Computed values

compound	symmetry	system	theory	result	measured
wurtzite ZnSe	P63mc, No. 186	(10-10) face, 10.5 Å thick	PBE	CBM depth below vacuum 4.04 eV	ZnSe (cubic, F-43m): electron affinity 4.09 eV
Zr2Fe	I4/mcm	(101) surface, 4.2 Å film	r2SCAN	mean nearest-neighbour distance 2.432 Å; distance between the top and bottom atomic planes of the slab 2.614 Å; closest atom–atom distance 2.369 Å	-
NiCu	P-6m2, No. 187	(11-20) face, 4.9 Å thick	MEAM (force field)	surface energy γ 1.61 J/m^2	-
Na2In3SnPb2	Pmmm, No. 47	-	PET-OMat-S (machine-learned potential)	incompressibility 32 GPa	-
IrCu	P-6m2, No. 187	(11-20) face, 8.0 Å thick	WC	work function φ 4.66 eV	-
NiTi2	Fm-3m	Pt substituting for Ni, 1 in 8	PBEsol	substitution energy -1.33 eV	-
Ir9Ag2Cu	Pm	-	PBEsol	density of electronic states g(E) within roughly 0.4 eV on either side of the Fermi level 0.995 states/eV per atom	-
TiGaAl	I-4m2, No. 119	point defect Zn_Al (next to 8 Al and 4 Ti), 1 out of 8	PBE	substitution energy 0.18 eV	-
FePS3	C2/m	-	PBE	maximum atom-resolved spin moment 3.181 Bohr magnetons	ordered moment 4.52 μB (monoclinic layered, single crystal, for Fe, 2 K, single-crystal neutron diffraction)
AgCl	P63mc, No. 186	(10-10) face, 3.6 Å thick	rSCAN	CBM depth below vacuum 3.55 eV	AgCl (Fm-3m): electron affinity 3 eV
Zn3Ag5	Amm2, No. 38	-	PET-OMAD-S (machine-learned potential)	heat of formation -0.06 eV/atom	-
ScAlO3	R32, No. 155	-	PBE0	calculated maximum gap around the Fermi energy 7.060 eV; calculated energy separation between the highest filled and lowest empty states 7.060 eV	-